Simulation summary

barium cerium oxide (Pm-3m) / CHGNet 0.3.0 (machine-learned potential) / cell volume per atom 17.9 Å^3/atom [experimental value: BaCeO3 (Pnma): volume = 16.92 Å³/atom (diffraction)]
W3MoS3Se5 (P3m1), -3% uniaxial strain along [11-20] / SevenNet-l3i5+D3(BJ) (machine-learned potential) / cell volume per atom 18.7 Å^3/atom
hafnium(IV) oxide (C2/m) / r2SCAN / cell volume per atom 14.3 Å^3/atom [experimental value: HfO2 (P21/c): volume = 11.53 Å³/atom (diffraction)]
AuHg₃ (Pm-3m) / PET-OMAD-S (machine-learned potential) / cell volume per atom 20.4 Å^3/atom
AgCoF₆K₂ (Fm-3m), (001)-plane biaxial strain: +0.5% / PET-OMat-S (machine-learned potential) / cell volume per atom 15.5 Å^3/atom
ordered PbHf₀.₅Ti₀.₅O₃ (Pmm2) / PBEsol / cell volume per atom 13.4 Å^3/atom
Pt8GeSi7 (Pm), -2.4% biaxial strain in the (001) plane / SevenNet-0 (machine-learned potential) / cell volume per atom 15.6 Å^3/atom
HgMgTe₃Zn (C222₁) / PET-MAD-S 1.6 (machine-learned potential) / cell volume per atom 32.4 Å^3/atom
CuNi₂Sn (F-43m), P = 3 GPa / r2SCAN / cell volume per atom 12.8 Å^3/atom [experimental value: CuNi2Sn (Fm-3m) at ambient pressure: volume = 13.05 Å³/atom (diffraction)]
Al₂AuCd₄Ir (R3m) / PBEsol / cell volume per atom 19.3 Å^3/atom
ordered W₀.₅Mo₀.₅Se₂ (P-6m2), -1.5% strain applied along the [0001] axis / GFN1-xTB (tight binding) / cell volume per atom 19.1 Å^3/atom
ordered Cs₁.₅K₀.₅AgBi (Pm) / PBE / cell volume per atom 44.0 Å^3/atom